Experiment gives bulk LaTiO3 (Pnma) a band gap of 0.1 eV (300 K, optical conductivity). HSE06 predicts that the (100) surface of orthorhombic LaTiO3 (space group Pnma) (5.6 Å film) has a theoretical bandgap energy of 0.0 eV.
GLLB-SC gives HfH2S2 (space group C2/m) a theoretical bandgap energy of 2.4 eV.
HSE06 predicts that the (10-10) surface of Zr3O (space group R-3c) (6.5 Å film) has a theoretical bandgap energy of 0.0 eV.
HSE06+D3(BJ) predicts that monoclinic ordered HgSe0.25S0.75 (space group No. 6) has a theoretical bandgap energy of 2.2 eV.
In experiments on YB2 (P6/mmm), the band gap is 0 eV (metallic, no gap). HSE06 predicts that AlB2-type YB2 has a theoretical bandgap energy of 0.0 eV.
BLYP predicts that the (101) surface of Sc8InS4 (space group I4/m) (6.9 Å film) has a theoretical bandgap energy of 0.0 eV.
HSE06 predicts that a (001) film of TiPt4 (about 14 Å thick (on the ordered crystal's own axes), with Ir for the outermost Pt) has a theoretical bandgap energy of 0.0 eV.
HSE06 gives the (110) surface of Mg3BN3 (space group P4/mmm) (4.4 Å film) a theoretical bandgap energy of 2.0 eV.
HSE06 predicts that the (11-20) surface of rhombohedral Cu3Al4 (space group No. 166) (5.6 Å film) has a theoretical bandgap energy of 0.0 eV.
HSE06+D3(BJ) gives a two-dimensional crystal of monoclinic TaSn3S4Se4 (space group No. 6) (3 layers) a theoretical bandgap energy of 0.0 eV.
vdW-DF2 predicts that a (110) film of TiAuZn2 (about 9 Å thick, with Cd for the outermost Zn) has a theoretical bandgap energy of 0.0 eV.
HSE06 gives a (010) film of AgOF (about 10 Å thick (on the ordered crystal's own axes), with Au for the outermost Ag) a theoretical bandgap energy of 0.6 eV.
HSE06 gives the (001) surface of monoclinic RbAgS3 (space group No. 15) (14.0 Å film) a theoretical bandgap energy of 2.6 eV.
HSE06 predicts that the (001) surface of monoclinic Li4SeO5 (space group No. 15) (7.8 Å film) has a theoretical bandgap energy of 4.9 eV.
HSE06 gives the (001) surface of orthorhombic Lu2ZrO5 (space group No. 63) (5.4 Å film) a theoretical bandgap energy of 4.0 eV.
PBEsol gives the (11-20) surface of trigonal BaCo2F6 (space group No. 162) (10.6 Å film) (remark: doubtful: the gap is so narrow that the bands may be crossed or inverted) a theoretical bandgap energy of 0.1 eV.